First-principles data

As measured, BiPO4 (P21/c) has a bulk modulus of 101 GPa (monazite-type monoclinic (phase II), 300 K, high-pressure powder XRD).
Q: What does r2SCAN give for monazite-type BiPO4 [P21/c]?
A: The bulk modulus is 108 GPa.

Q: What does r²SCAN+rVV10 give for InGa2S4 [#44]?
A: The bulk modulus is 41 GPa.

Task: estimate the PBEsol result for YHf2Ta6N10 [#6].
Answer: bulk modulus 260 GPa

Task: estimate the r²SCAN+rVV10 result for Sc5SiSe5 [#12].
Answer: bulk modulus 75 GPa

Task: estimate the r2SCAN result for TiGe2O6 [#15].
Answer: bulk modulus 95 GPa

Task: estimate the r2SCAN result for Ti2Ta4C5 [#12].
Answer: bulk modulus 261 GPa

Task: estimate the r2SCAN result for ThNi2P2 [P4/nmm].
Answer: bulk modulus 167 GPa

Task: estimate the r²SCAN+rVV10 result for Na2MgCl4 [#227].
Answer: bulk modulus 30 GPa

Q: What does r2SCAN give for WRu3 [#187]?
A: The bulk modulus is 327 GPa.

Q: What does r²SCAN+rVV10 give for ordered MgSe0.5S0.5 [#166]?
A: The bulk modulus is 74 GPa.

Task: estimate the r2SCAN result for ScWB3 [#63].
Answer: bulk modulus 263 GPa

Task: estimate the r2SCAN result for Sn5O6 [#15].
Answer: bulk modulus 30 GPa